PET-OMat-S (machine-learned potential) run on CuAuTe (Cmcm) finished: mean atomic volume = 23.5 A^3/atom
PET-OMat-S (machine-learned potential) run on In2Cu3Ag3 (Pmm2, No. 25), -1% uniaxial strain along [100] (remark: doubtful: it relaxed to a cell whose proportions differ from the given one's by over 8%) finished: mean atomic volume = 17.9 A^3/atom
PBE run on rhombohedral sodium niobium oxide (R3c, No. 161), +1.5% uniaxial strain along [0001] finished: mean atomic volume = 12.4 A^3/atom [expt.: unstrained NaNbO3 (R3c): volume = 11.93 Å³/atom (84 K, diffraction)]
WC run on Al2Ga3P2Sb3 (Cm, No. 8) finished: mean atomic volume = 25.4 A^3/atom
r²SCAN run on AlRh4Zr2As (R-3m, No. 166) finished: mean atomic volume = 15.8 A^3/atom
PBEsol run on InGa2N3 (P3m1), +1% biaxial strain in the (0001) plane finished: mean atomic volume = 12.9 A^3/atom
SevenNet-l3i5 (machine-learned potential) run on ordered In0.2Al0.8N (R-3m, No. 166), -1.5% biaxial strain in the (0001) plane finished: mean atomic volume = 9.1 A^3/atom
PET-OMat-S (machine-learned potential) run on NiAl2Rh (P3m1, No. 156) finished: mean atomic volume = 13.9 A^3/atom
LDA run on Ga4Tl4S3Se5 (P3m1, No. 156) finished: mean atomic volume = 25.4 A^3/atom
r²SCAN run on AgGaSeS (I212121) finished: mean atomic volume = 23.1 A^3/atom
MACE-MPA-0 (machine-learned potential) run on Zn2Hg2S3Se (R3m) finished: mean atomic volume = 24.4 A^3/atom
PET-OMAD-S (machine-learned potential) run on Ga4PBi2Sb (I-42m, No. 121) finished: mean atomic volume = 27.5 A^3/atom
SevenNet-l3i5 (machine-learned potential) run on Mo2CoNiP2 (P-62m), at 4.5 GPa finished: mean atomic volume = 12.1 A^3/atom
PET-OMat-S+D3(BJ) (machine-learned potential) run on Li8GeO6 (R-3), +1.6% biaxial strain in the (0001) plane finished: mean atomic volume = 8.0 A^3/atom [expt.: unstrained Li8GeO6 (P63cm): volume = 9.37 Å³/atom (diffraction)]
PET-OMat-S (machine-learned potential) run on LaAsTe (Pnma, No. 62) finished: mean atomic volume = 28.9 A^3/atom [expt.: volume = 28.05 Å³/atom (153 K, diffraction)]
LDA run on Co2NiSi6 (I4/mmm), -2% uniaxial strain along [100] finished: mean atomic volume = 12.2 A^3/atom
MACE-MPA-0 (machine-learned potential) run on ordered Hf0.5Zr0.5O2 (Pban, No. 50) finished: mean atomic volume = 11.5 A^3/atom
SevenNet-0 (machine-learned potential) run on VTiBa2O6 (P4/mmm, No. 123), +2% uniaxial strain along [001] finished: mean atomic volume = 13.1 A^3/atom
SevenNet-l3i5 (machine-learned potential) run on FeTiLa2O6 (R-3, No. 148) finished: mean atomic volume = 12.7 A^3/atom
PBE run on Si5C3Ge2 (P3m1, No. 156) finished: mean atomic volume = 13.8 A^3/atom
PET-OMat-S (machine-learned potential) run on NiSiC (F-43m, No. 216) finished: mean atomic volume = 10.8 A^3/atom
PET-OMAD-S (machine-learned potential) run on ZnSn4Se5 (I4/mmm, No. 139) finished: mean atomic volume = 25.0 A^3/atom
PET-OMat-S (machine-learned potential) run on IrRuSi4 (R-3m, No. 166) (remark: doubtful: it relaxed to a cell whose proportions differ from the given one's by over 8%) finished: mean atomic volume = 15.5 A^3/atom
PBEsol run on HfNb3O8 (Immm) finished: mean atomic volume = 11.9 A^3/atom
r²SCAN run on AuAgPb3 (C2), -4.5% uniaxial strain along [001] finished: mean atomic volume = 26.5 A^3/atom
vdW-DF-cx run on 1T-platinum diselenide, at 3 GPa finished: mean atomic volume = 19.8 A^3/atom [expt.: PtSe2 (P-3m1) at ambient pressure: volume = 20.18 Å³/atom (diffraction)]
PBE+D3(BJ) run on Bi2Se3 (bismuth triselenide) (Pnma, No. 62) finished: mean atomic volume = 27.4 A^3/atom [expt.: volume = 28.11 Å³/atom (diffraction)]
r²SCAN run on In2KCSb (P4mm, No. 99), +1.5% biaxial strain in the (001) plane finished: mean atomic volume = 28.5 A^3/atom
PBEsol run on Hf2BaSrO6 (P4/mmm, No. 123) finished: mean atomic volume = 14.0 A^3/atom
r²SCAN run on Ti3Ta2Cu5 (P3m1) finished: mean atomic volume = 14.9 A^3/atom
LDA run on MgZnCl4 (P-4m2), -1% uniaxial strain along [110] finished: mean atomic volume = 22.0 A^3/atom
PBE run on B3 aluminum antimonide, +3% biaxial strain in the (110) plane finished: mean atomic volume = 31.5 A^3/atom [expt.: unstrained AlSb (F-43m): volume = 28.86 Å³/atom (diffraction)]